Relaxed structures from a DFT study of interstitial O in Sb2S3 (Pnma)

They can include metastable forms and reference structures, such as a clean host or a free molecule. Learned potentials proposed many of the starting structures, and made any amorphous part.

A periodic cell (OS36Sb24, charge +2), relaxed in r2SCAN+rVV10 with forces of up to 0.50 eV/Å left:
61
Lattice="0 0 -11.2231 0 -11.4668 0 -11.522 0 0" pbc="T T T"
Sb -9.608 -6.901 -10.51
Sb -5.789 -6.927 -10.55
Sb -1.927 -6.862 -10.546
S -9.654 -1.465 -10.139
S -5.808 -1.6 -10.028
S -2.151 -1.218 -9.748
S -1.909 -9.108 -9.556
S -9.629 -9.158 -9.503
S -5.778 -9.164 -9.522
Sb -7.78 -2.676 -8.913
S -3.852 -6.253 -8.776
S -7.694 -6.232 -8.763
S -0.017 -6.201 -8.761
Sb -4.107 -2.953 -8.725
Sb 0 -2.542 -8.697
S -3.038 -0.056 -8.309
O -3.884 -1.226 -7.455
S -7.729 -0.601 -7.385
Sb -7.681 -8.246 -7.254
Sb 0.001 -8.223 -7.259
S -11.459 -0.536 -7.264
Sb -3.829 -8.237 -7.209
S -5.729 -3.518 -6.715
S -1.913 -3.536 -6.57
S -9.634 -3.47 -6.549
S -9.595 -7.162 -5.947
S -5.749 -7.177 -5.945
S -1.923 -7.157 -5.926
Sb -5.865 -1.285 -5.639
Sb -9.555 -1.135 -5.63
Sb -1.841 -1.334 -5.436
Sb -11.461 -4.618 -4.913
Sb -3.818 -4.676 -4.761
Sb -7.71 -4.654 -4.695
S -7.712 -10.076 -4.64
S -3.885 -10.09 -4.649
S -0.039 -10.06 -4.623
S -7.545 -2.252 -3.967
S -0.07 -2.292 -3.889
S -3.847 -2.376 -3.818
Sb -9.63 -8.972 -3.356
Sb -5.787 -8.986 -3.387
Sb -1.968 -8.987 -3.369
S -1.904 -5.246 -3.065
S -9.592 -5.07 -3.055
S -5.782 -5.219 -2.997
S -9.615 -10.963 -1.802
S -5.797 -10.983 -1.805
S -1.946 -10.987 -1.817
Sb -1.944 -3.175 -1.696
Sb -5.752 -3.142 -1.498
Sb -9.613 -3.021 -1.343
S -3.868 -7.985 -1.084
S -0.012 -8.018 -1.087
S -7.706 -8.031 -1.044
S -7.718 -4.27 -0.258
S -3.807 -4.212 -0.287
S -0.019 -4.181 -0.282
Sb -0.026 -10.264 -0.086
Sb -3.897 -10.247 -0.114
Sb -7.71 -10.283 -0.038

A periodic cell (OS36Sb24, charge +1, atomic moments summing to 0.7 μB), relaxed in r2SCAN+rVV10 with forces of up to 0.18 eV/Å left:
61
Lattice="0 0 -11.2231 0 -11.4668 0 -11.522 0 0" pbc="T T T"
S -5.041 -1.375 -10.589
Sb -9.64 -6.906 -10.484
Sb -5.795 -6.889 -10.479
Sb -1.944 -6.909 -10.491
O -6.593 -1.227 -10.258
S -9.658 -1.467 -10.106
S -1.903 -1.537 -10.11
S -9.646 -9.166 -9.472
S -5.772 -9.18 -9.514
S -1.966 -9.188 -9.497
Sb -11.508 -2.632 -8.862
Sb -7.733 -2.456 -8.875
S -7.697 -6.255 -8.725
S -3.856 -6.262 -8.723
S -0.03 -6.267 -8.714
Sb -3.703 -2.662 -8.736
S -3.86 -0.58 -7.383
S -0.012 -0.565 -7.366
S -7.593 -0.472 -7.374
Sb -7.69 -8.269 -7.202
Sb -3.841 -8.278 -7.197
Sb -0.006 -8.285 -7.212
S -9.477 -3.407 -6.727
S -1.923 -3.457 -6.598
S -5.715 -3.489 -6.543
S -9.604 -7.21 -5.925
S -5.76 -7.185 -5.933
S -1.92 -7.199 -5.919
Sb -9.558 -1.177 -5.652
Sb -5.717 -1.202 -5.577
Sb -1.846 -1.184 -5.607
Sb -7.643 -4.59 -4.893
Sb -3.799 -4.593 -4.865
Sb -11.473 -4.619 -4.769
S -0.065 -10.067 -4.572
S -7.723 -10.047 -4.56
S -3.896 -10.037 -4.581
S -11.459 -2.287 -3.938
S -7.677 -2.329 -3.875
S -3.81 -2.347 -3.815
Sb -9.659 -8.971 -3.303
Sb -1.975 -8.952 -3.326
Sb -5.815 -8.919 -3.336
S -5.763 -5.276 -3.142
S -9.581 -5.217 -3.075
S -1.815 -5.223 -3.096
S -9.657 -10.989 -1.781
S -1.985 -10.977 -1.756
S -5.784 -10.919 -1.766
Sb -5.69 -3.25 -1.705
Sb -9.538 -3.197 -1.541
Sb -1.847 -3.212 -1.527
S -3.857 -7.951 -1.06
S -7.724 -7.992 -1.031
S -0.029 -8.049 -1.006
S -3.779 -4.36 -0.399
S -11.453 -4.316 -0.27
S -7.61 -4.237 -0.292
Sb -3.89 -10.196 -0.063
Sb -7.752 -10.256 -0.043
Sb -0.044 -10.306 -0.018

A periodic cell (OS36Sb24, charge +1, atomic moments summing to 0.7 μB), relaxed in r2SCAN+rVV10 with forces of up to 0.75 eV/Å left:
61
Lattice="0 0 -11.2231 0 -11.4668 0 -11.522 0 0" pbc="T T T"
Sb -3.608 -10.362 -11.131
Sb -9.496 -6.856 -10.481
Sb -5.655 -6.946 -10.471
Sb -1.793 -6.86 -10.428
S -9.6 -1.386 -10.142
S -5.815 -1.438 -10.128
S -1.94 -1.405 -10.136
S -9.489 -9.154 -9.488
S -5.71 -9.202 -9.451
S -1.808 -9.141 -9.452
Sb -7.697 -2.517 -8.856
Sb -3.871 -2.507 -8.854
Sb -0.002 -2.472 -8.858
S -3.763 -6.253 -8.706
S -11.464 -6.245 -8.716
S -7.604 -6.236 -8.715
S -7.697 -0.497 -7.336
S -3.857 -0.488 -7.347
S -0.003 -0.477 -7.338
Sb -7.605 -8.26 -7.226
Sb -3.77 -8.264 -7.187
Sb -11.471 -8.264 -7.115
S -9.616 -3.408 -6.577
S -5.758 -3.405 -6.598
S -1.916 -3.4 -6.606
S -1.853 -7.15 -5.9
S -9.538 -7.147 -5.918
S -5.683 -7.148 -5.943
Sb -1.933 -1.15 -5.597
Sb -9.606 -1.144 -5.578
Sb -5.782 -1.147 -5.597
Sb -11.516 -4.517 -4.839
Sb -7.683 -4.527 -4.847
Sb -3.836 -4.523 -4.813
S -11.518 -9.972 -4.54
S -3.816 -9.984 -4.487
S -7.69 -9.948 -4.53
S -7.689 -2.268 -3.866
S -3.841 -2.26 -3.84
S -0.013 -2.261 -3.836
Sb -5.727 -8.752 -3.368
Sb -9.603 -8.816 -3.33
Sb -1.908 -8.864 -3.245
S -9.591 -5.172 -3.093
S -5.754 -5.16 -3.083
S -1.919 -5.182 -3.076
S -6.089 -11.028 -2.153
S -9.579 -10.87 -1.772
S -1.773 -10.92 -1.718
Sb -1.91 -3.168 -1.561
Sb -9.578 -3.174 -1.544
Sb -5.742 -3.161 -1.511
O -4.736 -11.452 -1.4
S -3.876 -8.175 -1.039
S -11.453 -7.977 -0.972
S -7.642 -7.962 -1.019
S -11.498 -4.265 -0.287
S -7.669 -4.29 -0.279
S -3.826 -4.267 -0.277
Sb -11.444 -10.259 -0.016
Sb -7.747 -10.209 -0.023

A periodic cell (OS36Sb24), relaxed in r2SCAN+rVV10 with forces of up to 0.67 eV/Å left:
61
Lattice="0 0 -11.2231 0 -11.4668 0 -11.522 0 0" pbc="T T T"
Sb -9.622 -6.912 -10.487
Sb -5.788 -6.906 -10.494
Sb -1.944 -6.903 -10.467
S -1.959 -1.473 -10.251
S -9.598 -1.35 -10.213
S -5.849 -1.342 -10.22
S -9.627 -9.177 -9.495
S -5.793 -9.174 -9.506
S -1.945 -9.165 -9.484
Sb -3.856 -2.657 -9.031
Sb -0.053 -2.629 -9.036
Sb -7.707 -2.509 -9.032
S -3.877 -6.255 -8.732
S -0.009 -6.258 -8.73
S -7.699 -6.248 -8.732
O -1.99 -3.447 -7.938
S -3.797 -0.641 -7.378
S -0.067 -0.628 -7.379
S -7.702 -0.576 -7.337
Sb -7.681 -8.269 -7.212
Sb -3.844 -8.271 -7.197
Sb -0.005 -8.275 -7.204
S -5.743 -3.521 -6.558
S -9.608 -3.54 -6.539
S -1.89 -3.433 -6.318
S -1.923 -7.159 -5.957
S -9.596 -7.174 -5.94
S -5.762 -7.17 -5.935
Sb -9.619 -1.25 -5.612
Sb -5.763 -1.236 -5.63
Sb -1.937 -1.019 -5.636
Sb -7.655 -4.576 -4.882
Sb -11.371 -4.686 -4.739
Sb -3.911 -4.666 -4.735
S -7.727 -10.028 -4.572
S -3.895 -10.009 -4.581
S -0.04 -10.009 -4.582
S -7.682 -2.31 -3.872
S -3.852 -2.366 -3.797
S -0.017 -2.378 -3.825
Sb -9.632 -8.922 -3.305
Sb -5.817 -8.923 -3.304
Sb -1.963 -8.926 -3.309
S -1.916 -5.281 -3.044
S -9.532 -5.225 -3.02
S -5.797 -5.223 -3.017
S -9.643 -10.945 -1.796
S -5.784 -10.943 -1.791
S -1.955 -10.949 -1.797
Sb -1.914 -3.195 -1.656
Sb -5.76 -3.142 -1.58
Sb -9.594 -3.145 -1.542
S -7.709 -8.018 -1.042
S -3.864 -8.024 -1.025
S -0.031 -8.025 -1.027
S -11.504 -4.285 -0.319
S -7.685 -4.254 -0.279
S -3.846 -4.256 -0.316
Sb -7.715 -10.287 -0.031
Sb -3.886 -10.286 -0.038
Sb -0.035 -10.289 -0.049

A periodic cell (OS36Sb24), relaxed in r2SCAN+rVV10 with forces of up to 0.39 eV/Å left:
61
Lattice="0 0 -11.2231 0 -11.4668 0 -11.522 0 0" pbc="T T T"
S -4.38 -4.127 -11.121
Sb -1.909 -6.989 -10.483
Sb -9.599 -6.944 -10.482
Sb -5.758 -6.947 -10.467
S -1.949 -1.556 -10.233
S -9.641 -1.422 -10.205
S -5.813 -1.4 -10.132
S -9.585 -9.201 -9.49
S -5.766 -9.232 -9.485
S -1.901 -9.245 -9.464
Sb -7.729 -2.502 -8.915
Sb -0.022 -2.545 -8.916
Sb -3.871 -2.489 -8.828
S -11.49 -6.261 -8.73
S -3.838 -6.28 -8.745
S -7.666 -6.245 -8.732
S -7.708 -0.495 -7.387
S -0.011 -0.529 -7.417
S -3.816 -0.434 -7.355
Sb -11.482 -8.277 -7.21
Sb -7.642 -8.257 -7.194
Sb -3.813 -8.293 -7.2
S -9.581 -3.428 -6.628
S -5.76 -3.401 -6.635
S -1.901 -3.416 -6.635
S -1.889 -7.19 -5.961
S -9.562 -7.173 -5.932
S -5.717 -7.166 -5.931
Sb -9.596 -1.149 -5.664
Sb -1.911 -1.155 -5.612
Sb -5.735 -1.136 -5.624
Sb -11.484 -4.567 -4.932
Sb -7.667 -4.536 -4.9
Sb -3.84 -4.527 -4.908
S -7.687 -10.03 -4.574
S -3.857 -10.029 -4.57
S -0.018 -10.042 -4.588
S -7.696 -2.258 -3.937
S -3.831 -2.262 -3.917
S -0.025 -2.324 -3.872
Sb -9.618 -8.951 -3.295
Sb -1.922 -8.959 -3.297
Sb -5.773 -8.93 -3.299
S -1.862 -5.276 -3.225
S -9.565 -5.178 -3.163
S -5.705 -5.129 -3.095
S -9.606 -10.986 -1.803
S -5.752 -10.961 -1.79
S -1.916 -10.993 -1.793
Sb -1.779 -3.359 -1.632
Sb -9.571 -3.156 -1.625
Sb -5.881 -3.069 -1.645
S -7.691 -8.067 -1.054
S -11.506 -8.076 -1.032
S -3.81 -8.067 -1.017
O -3.008 -4.707 -0.587
S -11.388 -4.338 -0.371
S -7.699 -4.246 -0.359
Sb -11.518 -10.343 -0.047
Sb -7.681 -10.31 -0.026
Sb -3.844 -10.33 -0.029

A periodic cell (OS36Sb24), relaxed in r2SCAN+rVV10 with forces of up to 0.53 eV/Å left:
61
Lattice="0 0 -11.2231 0 -11.4668 0 -11.522 0 0" pbc="T T T"
Sb -7.729 -10.292 -11.181
Sb -3.905 -10.259 -11.211
Sb -0.082 -10.26 -11.221
Sb -9.627 -6.877 -10.509
Sb -5.796 -6.865 -10.467
Sb -1.923 -6.861 -10.495
S -5.758 -1.423 -10.165
S -1.917 -1.41 -10.17
S -9.601 -1.453 -10.143
S -5.781 -9.153 -9.506
S -1.956 -9.12 -9.471
S -9.631 -9.119 -9.449
Sb -7.67 -2.554 -8.906
Sb -3.826 -2.52 -8.92
Sb -0.004 -2.547 -8.906
S -0.031 -6.131 -8.759
S -7.702 -6.23 -8.711
S -3.893 -6.216 -8.737
S -11.509 -0.534 -7.361
S -7.654 -0.547 -7.377
S -3.817 -0.514 -7.367
Sb 0 -8.209 -7.318
Sb -7.686 -8.25 -7.209
Sb -3.893 -8.227 -7.206
S -9.578 -3.509 -6.638
S -5.729 -3.466 -6.607
S -1.901 -3.466 -6.611
S -1.986 -7.176 -5.967
S -9.612 -7.268 -5.901
S -5.796 -7.138 -5.91
Sb -9.588 -1.241 -5.627
Sb -5.758 -1.203 -5.626
Sb -1.909 -1.182 -5.641
S -0.566 -9.713 -5.023
Sb -11.465 -4.592 -4.864
Sb -3.787 -4.563 -4.863
Sb -7.622 -4.6 -4.848
S -7.61 -10.09 -4.542
S -3.946 -9.969 -4.491
O -10.75 -10.484 -4.4
S -11.479 -2.335 -3.865
S -7.645 -2.333 -3.86
S -3.827 -2.313 -3.847
Sb -9.551 -9.149 -3.315
Sb -5.823 -8.891 -3.25
Sb -2.124 -8.787 -3.221
S -9.565 -5.248 -3.1
S -5.727 -5.221 -3.09
S -1.887 -5.207 -3.097
S -1.899 -10.877 -1.821
S -9.605 -11.031 -1.676
S -5.805 -10.916 -1.712
Sb -9.568 -3.215 -1.602
Sb -5.725 -3.193 -1.598
Sb -1.888 -3.18 -1.608
S -7.769 -8.05 -1.021
S -3.9 -7.999 -0.981
S -0.021 -7.994 -0.979
S -11.492 -4.277 -0.32
S -7.641 -4.291 -0.311
S -3.798 -4.271 -0.312

A periodic cell (OS72Sb48, charge -1, atomic moments summing to 0.7 μB), relaxed in r2SCAN+rVV10:
121
Lattice="0 11.4668 -11.2231 0 -11.4668 -11.2231 -11.522 0 -11.2231" pbc="T T T"
S -11.491 -0.508 -29.851
Sb -11.491 3.141 -29.656
Sb -9.427 -1.128 -28.156
Sb -11.421 -4.565 -27.291
S -11.494 1.468 -27.062
S -7.663 1.445 -27.043
S -7.595 -2.273 -26.363
Sb -9.562 2.556 -25.83
S -9.522 -5.173 -25.574
S -9.639 6.259 -25.619
S -9.575 0.54 -24.279
S -5.743 0.49 -24.212
Sb -5.649 -3.212 -24.115
Sb -9.4 -3.087 -24.087
S -11.415 -8.009 -23.499
S -7.688 3.426 -23.473
S -11.331 -4.248 -22.948
S -7.558 -4.293 -22.807
S -7.778 7.168 -22.819
Sb -7.692 1.109 -22.516
Sb -11.495 1.154 -22.498
Sb -3.798 1.253 -22.394
Sb -9.503 -6.962 -21.807
Sb -5.82 4.506 -21.818
Sb -9.628 4.552 -21.655
S -9.442 -1.415 -21.576
S -5.683 -1.416 -21.436
S -1.901 -1.448 -21.402
S -9.642 10.059 -21.433
S -9.544 -9.168 -20.71
S -9.633 2.254 -20.739
S -5.772 2.303 -20.713
S -1.892 2.42 -20.724
Sb -7.667 -2.542 -20.339
Sb -7.652 8.935 -20.327
Sb -3.804 -2.538 -20.141
Sb -11.51 8.929 -20.148
S -7.594 -6.267 -19.959
S -7.726 5.201 -19.968
S -3.788 -6.293 -19.936
S -11.408 -6.246 -19.907
S -3.921 5.219 -19.918
S -7.694 -0.53 -18.677
S -7.635 10.944 -18.676
S -3.84 -0.51 -18.628
Sb -7.617 -8.281 -18.421
Sb -3.817 3.14 -18.436
Sb -11.512 3.162 -18.377
Sb -7.697 3.189 -18.425
S -9.615 -3.448 -17.873
S -5.721 8.019 -17.881
S -5.728 -3.432 -17.797
S -1.906 -3.421 -17.848
S -9.601 8.035 -17.799
S -9.551 -7.184 -17.192
S -9.611 4.301 -17.158
S -5.763 4.287 -17.202
S -1.898 4.272 -17.213
S -5.706 -7.179 -17.147
S -1.9 -7.176 -17.139
Sb -9.751 -1.151 -16.971
Sb -5.581 10.311 -16.972
Sb -5.912 -1.125 -16.935
Sb -1.903 -1.143 -16.947
Sb -7.763 -4.529 -16.154
Sb -7.575 6.932 -16.151
Sb -3.792 6.947 -16.213
Sb -3.914 -4.566 -16.067
S -7.657 1.457 -15.831
S -3.827 1.472 -15.846
S -3.804 -9.995 -15.727
S -11.517 1.48 -15.734
S -3.807 9.189 -15.165
S -7.742 -2.27 -15.144
S -3.785 -2.315 -15.006
S -0.021 -2.314 -15.002
Sb -5.761 2.562 -14.615
Sb -1.905 -8.896 -14.461
Sb -1.903 2.538 -14.519
Sb -5.725 -8.926 -14.425
Sb -9.605 2.553 -14.436
S -5.702 6.251 -14.396
S -1.905 6.256 -14.401
S -5.809 -5.171 -14.35
S -1.898 -5.236 -14.321
Sb -1.906 -3.049 -13.206
S -5.742 0.541 -13.065
S -1.9 0.49 -13.07
S -9.573 0.5 -13.002
S -1.894 -10.895 -12.937
Sb -9.683 -3.201 -12.89
Sb -5.932 -3.086 -12.855
Sb -1.907 8.229 -12.864
S -3.898 -8.014 -12.277
S -3.791 3.405 -12.269
S -0.009 3.406 -12.273
S -7.634 3.436 -12.248
S -4.001 -4.25 -11.72
S -3.792 7.139 -11.567
S -0.016 7.149 -11.564
Sb -7.629 1.113 -11.313
Sb -3.83 1.151 -11.276
Sb -0.004 -10.21 -11.173
Sb -1.903 4.507 -10.507
Sb -5.695 4.543 -10.424
S -5.881 -1.417 -10.341
Sb -1.899 -6.486 -10.235
S -1.902 -1.425 -10.214
O -1.895 -4.309 -9.667
Sb -3.582 -3.133 -9.465
Sb -0.209 -3.123 -9.477
S -5.689 2.248 -9.508
S -1.901 2.24 -9.521
S -0.012 5.176 -8.718
S -3.808 -0.499 -7.472
S -0.016 -0.508 -7.464
Sb -3.803 3.158 -7.155
S -1.91 -3.427 -6.686
Sb -1.913 -1.087 -5.93
Sb -0.017 -4.519 -4.989
S -0.018 -2.271 -3.953

A periodic cell (OS72Sb48, charge +1, atomic moments summing to 0.7 μB), relaxed in r2SCAN+rVV10 with forces of up to 0.14 eV/Å left:
121
Lattice="0 11.4668 -11.2231 0 -11.4668 -11.2231 -11.522 0 -11.2231" pbc="T T T"
Sb -9.585 -1.222 -28.09
O -10.802 1.151 -26.902
S -7.617 1.434 -26.948
S -7.691 -2.317 -26.305
Sb -9.51 2.435 -25.635
S -9.618 6.229 -25.551
S -9.633 -5.222 -25.55
S -9.651 0.423 -24.189
S -5.733 0.509 -24.208
Sb -9.631 -3.208 -24.022
Sb -5.791 -3.213 -24.038
S -7.782 3.352 -23.591
S -7.714 -4.3 -22.756
S -7.704 7.18 -22.762
Sb -7.716 1.143 -22.454
Sb -3.893 1.164 -22.476
Sb -9.623 -6.872 -21.688
Sb -9.686 4.544 -21.727
Sb -5.797 4.603 -21.642
S -9.622 -1.453 -21.389
S -1.931 -1.454 -21.399
S -5.778 -1.429 -21.384
S -9.631 10.022 -21.387
S -9.635 2.268 -20.754
S -5.849 2.299 -20.757
S -9.663 -9.117 -20.638
S -1.969 2.358 -20.646
Sb -7.695 -2.54 -20.12
Sb -3.856 -2.541 -20.142
Sb -7.696 8.93 -20.135
S -7.708 -6.263 -19.877
S -3.876 -6.261 -19.906
S -7.747 5.217 -19.95
S -3.964 5.234 -19.948
S -0.028 -0.562 -18.606
S -7.705 -0.522 -18.601
S -3.846 -0.512 -18.598
Sb -0.079 3.276 -18.576
S -7.684 10.946 -18.612
Sb -7.743 -8.303 -18.36
Sb -7.747 3.205 -18.423
Sb -3.935 3.218 -18.393
S -9.628 -3.458 -17.854
S -1.949 -3.508 -17.879
S -9.604 7.983 -17.856
S -5.782 -3.445 -17.841
S -5.784 8.014 -17.837
S -1.934 -7.183 -17.154
S -9.666 4.292 -17.158
S -2.036 4.34 -17.217
S -9.676 -7.277 -17.11
S -5.783 -7.196 -17.114
S -5.868 4.31 -17.128
Sb -9.636 -1.197 -16.86
Sb -1.935 -1.244 -16.9
Sb -5.766 10.278 -16.853
Sb -5.792 -1.188 -16.849
S -0.724 1.485 -16.219
Sb -7.701 -4.581 -16.084
Sb -3.87 -4.577 -16.077
Sb -0.021 -4.575 -16.073
Sb -7.691 6.891 -16.083
Sb -3.855 6.896 -16.082
S -3.824 -10.037 -15.782
S -7.781 1.428 -15.779
S -3.987 1.52 -15.731
S -7.704 -2.31 -15.103
S -3.856 -2.3 -15.104
S -0.031 -2.292 -15.109
S -3.863 9.16 -15.081
Sb -5.722 -8.913 -14.494
Sb -1.94 -8.928 -14.523
Sb -9.676 2.541 -14.529
Sb -5.924 2.585 -14.512
Sb -2.177 2.647 -14.37
S -5.786 -5.218 -14.324
S -1.947 -5.217 -14.324
S -5.778 6.235 -14.319
S -1.942 6.242 -14.324
S -1.932 -10.935 -12.971
S -9.685 0.544 -12.963
S -5.876 0.55 -12.976
S -1.971 0.555 -13.031
Sb -9.631 -3.212 -12.818
Sb -5.796 -3.193 -12.805
Sb -1.954 -3.19 -12.81
Sb -1.952 8.264 -12.798
S -3.849 -8.021 -12.211
S -0.046 -7.992 -12.167
S -3.934 3.432 -12.215
S -0.062 3.428 -12.219
S -7.766 3.458 -12.169
S -3.871 -4.287 -11.541
S -0.039 -4.288 -11.541
S -3.864 7.174 -11.527
S -0.02 7.159 -11.541
Sb -0.061 -10.278 -11.2
Sb -7.759 1.171 -11.233
Sb -3.952 1.175 -11.199
Sb -0.08 1.159 -11.222
Sb -1.956 -6.885 -10.515
Sb -1.972 4.553 -10.462
Sb -5.821 4.582 -10.385
S -5.777 -1.436 -10.183
S -1.946 -1.434 -10.184
S -5.795 2.276 -9.472
S -1.979 2.273 -9.497
Sb -3.858 -2.536 -8.924
Sb -0.022 -2.539 -8.913
Sb -0.015 8.89 -8.927
S -0.05 -6.135 -8.734
S -0.033 5.18 -8.741
S -3.86 -0.528 -7.379
S -0.032 -0.527 -7.383
Sb -3.879 3.177 -7.159
Sb -0.041 3.163 -7.183
S -1.947 -3.458 -6.61
Sb -1.943 -1.192 -5.629
Sb -0.024 -4.586 -4.856
S -0.036 1.423 -4.568
S -0.019 -2.322 -3.873

A periodic cell (OS72Sb48, charge -2), relaxed in r2SCAN+rVV10:
121
Lattice="0 11.4668 -11.2231 0 -11.4668 -11.2231 -11.522 0 -11.2231" pbc="T T T"
S -11.506 -0.5 -29.843
Sb -9.437 -1.14 -28.137
Sb -11.443 -4.556 -27.281
S -7.693 1.455 -27.024
S -7.657 -2.286 -26.328
Sb -9.586 2.565 -25.815
S -9.618 6.25 -25.587
S -9.57 -5.182 -25.55
S -9.601 0.552 -24.251
S -5.765 0.511 -24.194
Sb -5.683 -3.199 -24.116
Sb -9.435 -3.092 -24.071
S -11.448 -7.989 -23.499
S -7.705 3.443 -23.438
S -11.388 -4.237 -22.896
S -7.606 -4.29 -22.786
S -7.759 7.177 -22.783
Sb -7.713 1.118 -22.492
Sb -11.516 1.166 -22.464
Sb -3.809 1.283 -22.381
Sb -9.523 -6.941 -21.789
Sb -5.838 4.527 -21.79
Sb -9.651 4.569 -21.636
S -9.463 -1.408 -21.547
S -5.711 -1.401 -21.421
S -1.919 -1.43 -21.401
S -9.657 10.066 -21.424
S -9.581 -9.151 -20.692
S -9.642 2.275 -20.707
S -5.787 2.316 -20.691
S -1.921 2.453 -20.704
Sb -7.694 -2.522 -20.305
Sb -7.671 8.945 -20.31
Sb -3.83 -2.518 -20.143
S -7.636 -6.258 -19.941
S -3.814 -6.275 -19.914
S -11.416 -6.229 -19.866
S -7.729 5.204 -19.945
S -3.946 5.239 -19.866
S -7.707 -0.515 -18.657
S -7.656 10.949 -18.655
S -3.853 -0.501 -18.618
Sb -7.653 -8.275 -18.399
Sb -3.84 3.146 -18.425
Sb -0.001 3.144 -18.427
Sb -7.712 3.188 -18.402
S -1.922 -3.42 -17.851
S -9.622 -3.431 -17.833
S -5.739 -3.437 -17.799
S -9.623 8.03 -17.798
S -5.746 8.036 -17.835
S -9.586 -7.188 -17.172
S -5.78 4.278 -17.173
S -1.92 4.263 -17.188
S -5.742 -7.161 -17.141
S -1.922 -7.156 -17.123
S -9.624 4.306 -17.142
Sb -9.766 -1.114 -16.955
Sb -5.584 10.351 -16.955
Sb -5.921 -1.143 -16.915
Sb -1.916 -1.147 -16.939
Sb -3.802 6.97 -16.179
Sb -3.921 -4.558 -16.058
Sb -7.765 -4.531 -16.125
Sb -7.595 6.935 -16.132
S -7.67 1.458 -15.802
S -3.844 1.46 -15.814
S 0.001 1.46 -15.813
S -3.839 -9.961 -15.713
S -11.507 -2.289 -15.086
S -7.703 -2.284 -15.103
S -3.857 9.18 -15.088
S -3.807 -2.306 -15.011
S -0.035 -2.307 -15.006
Sb -5.777 2.566 -14.592
Sb -1.923 2.546 -14.507
Sb -5.749 -8.901 -14.401
Sb -1.926 -8.874 -14.443
Sb -9.619 2.57 -14.41
S -5.744 6.247 -14.366
S -1.922 6.258 -14.368
S -5.798 -5.178 -14.324
S -1.923 -5.229 -14.305
Sb -1.922 -3.058 -13.157
S -9.602 0.516 -12.977
S -1.921 0.509 -13.031
S -5.77 0.555 -13.027
S -1.923 -10.879 -12.931
Sb -9.683 -3.193 -12.892
Sb -1.924 8.254 -12.872
Sb -5.928 -3.089 -12.833
S -3.916 -7.994 -12.275
S -7.66 3.445 -12.219
S -3.821 3.426 -12.235
S -0.024 3.423 -12.237
S -3.975 -4.235 -11.669
S -3.821 7.173 -11.555
S -0.024 7.174 -11.563
Sb -7.663 1.12 -11.276
Sb -0.037 -10.178 -11.157
Sb -3.856 1.172 -11.235
Sb -1.92 4.53 -10.483
Sb -5.719 4.572 -10.412
S -5.899 -1.409 -10.32
Sb -1.92 -6.402 -10.181
S -1.916 -1.414 -10.206
O -1.917 -4.28 -9.555
S -5.722 2.277 -9.485
S -1.923 2.262 -9.494
Sb -3.609 -3.073 -9.403
Sb -0.219 -3.072 -9.415
Sb -0.007 8.947 -8.92
S -0.029 5.192 -8.691
S -3.824 -0.508 -7.45
S -0.013 -0.513 -7.446
Sb -3.833 3.166 -7.13
Sb -0.013 3.165 -7.128
S -1.92 -3.376 -6.593
Sb -1.919 -0.995 -5.852
Sb -0.029 -4.498 -4.96
S -0.007 1.507 -4.492
